Calculated properties

When O8 Si1 Sn6 (space group F-43m, no. 216) (under 7.5 GPa) is calculated with HISS, the volume is 16.3 Å³ per atom. When O8 Si1 Sn6 (P63mc) at ambient pressure is measured, the volume is 18.77 Å³/atom (diffraction). We ran PBEsol on Cs2 O2 S2 W1 (space group C2/c, no. 15) (ε_biax = -2.25% in the (001) plane) and found that its energy relative to the unstrained cell is 2.631 meV/atom and its mean in-plane stress, positive in tension is -0.690 GPa.